Calculated properties

Ca₃Cd₂As₄ [C2/m] by hybrid DFT (HSE06) => volume 24.4 Å3/atom
Ta5NbN6 [I4/mmm] by DFT (r2SCAN) => volume 12.6 Å3/atom
SrGa2 [I41/amd] by vdW-DF2 => volume 28.1 Å3/atom
ordered Cd₀.₂₅Zn₀.₇₅Se₀.₇₅Te₀.₂₅ [Cm] by DFT (r2SCAN) => volume 25.6 Å3/atom
Ga₂GeSe [I4̄2d] by hybrid DFT (HSE06) => volume 24.0 Å3/atom
Cu₂GeSe₂Te [Imm2] by hybrid DFT (HSE06) => volume 23.5 Å3/atom
Y4Hg3Zn [P4/mmm], at 8 GPa by DFT (LDA) => volume 21.1 Å3/atom
CaYNi₂ [P4/mmm] by DFT (PBEsol) => volume 19.0 Å3/atom
CuScS2 [I-42d] by SevenNet-0 (machine-learned potential) => volume 21.4 Å3/atom; vs observed: CuScS2 (P3m1): volume 18.40 Å³/atom (diffraction)
HfO2 [Pnma] by PET-OMat-S+D3(BJ) (machine-learned potential) => volume 11.5 Å3/atom; vs observed: HfO2 (P21/c): volume 11.53 Å³/atom (diffraction)
CdSbO2Cl [P21/m] by DFT (PBEsol) => volume 17.8 Å3/atom
NiZnGa [Imma] by DFT (PBEsol) => volume 14.6 Å3/atom